First-principles data

Li2CdGeS4 [Pmn21], on the r2SCAN structure
functional: G0W0@PBE
computed E_gap: 3.80 eV
experiment: band gap = 3.05 eV (powder, diffuse reflectance)

tetragonal ThOS [P4/nmm], r²SCAN-relaxed geometry
functional: B3LYP
computed E_gap: 2.61 eV
experiment: band gap = 2.22 eV (single crystal, single-crystal optical absorption)

CdCl2-type NiCl2
functional: DFT-PBE
computed E_gap: 1.20 eV
experiment: band gap = 4.7 eV

CsYZnSe3 [Cmcm], on the r2SCAN+rVV10 structure
functional: evGW0
computed E_gap: 4.00 eV
experiment: band gap = 2.41 eV ((010) face, optical)

CsYHgSe3 [Cmcm]
functional: rev-vdW-DF2
computed E_gap: 1.31 eV
experiment: band gap = 2.54 eV (single crystal, (001) face, single-crystal optical absorption)

monoclinic Nb3Se5Cl7 [P21/m]
functional: PBE0
remark: it relaxed far from the starting structure
computed E_gap: 2.99 eV
experiment: band gap = 1.49 eV (monoclinic, 300 K)

Rb3Ta2AsS11 [Cc], on the r2SCAN+rVV10 structure
functional: G0W0@r²SCAN, plus r²SCAN's shift by spin-orbit coupling
computed E_gap: 3.29 eV
experiment: optical gap = 2.21 eV (powder, electronic absorption spectroscopy)

tetragonal ThOTe [P4/nmm]
functional: HSE06+D3
computed E_gap: 0.54 eV
experiment: optical gap = 1.45 eV (at an unstated temperature, by optical absorption, on a single crystal)